Simulation summary

[DFT-HSE06] SiO2 (Ia-3d): calculated smallest valence-to-conduction band separation at the same k-point = 7.47 eV; vs measured: SiO2 (P42/mnm): optical gap 8.75 eV (single crystal, 290 K, optical absorption threshold)
[DFT-PBEsol] Cs2NiPt3Ge4 (C222): shear modulus μ = 22 GPa, Young's modulus = 56 GPa
[a search for surface states (r2SCAN+rVV10)] Si2O3Cl2 (C2) (remark: a learned potential puts a cut that couldn't be used 0.22 J/m² lower): calculated band gap of the surface at the semilocal level = 2.80 eV
[DFT-r2SCAN] NaMgAs (P4/nmm): heat of formation = -0.79 eV/atom
[DFT-r2SCAN] V2O5 (P4/n): electronic dielectric constant used for the polaron calculation = 5.37, ε_static (polaron model input) = 31.5, mode-averaged longitudinal polar-optical phonon energy = 82 meV
[DFT-r2SCAN] Cr3Mo2O12 (Pbcn): heat of formation = -2.13 eV/atom
[DFT-r2SCAN] Pd2IrTe3 (Pnma): volume per atom = 21.4 Å3/atom
[DFT-r2SCAN] Au7Cd (I4/mmm), (114) facet: surface formation energy = 0.85 J/m²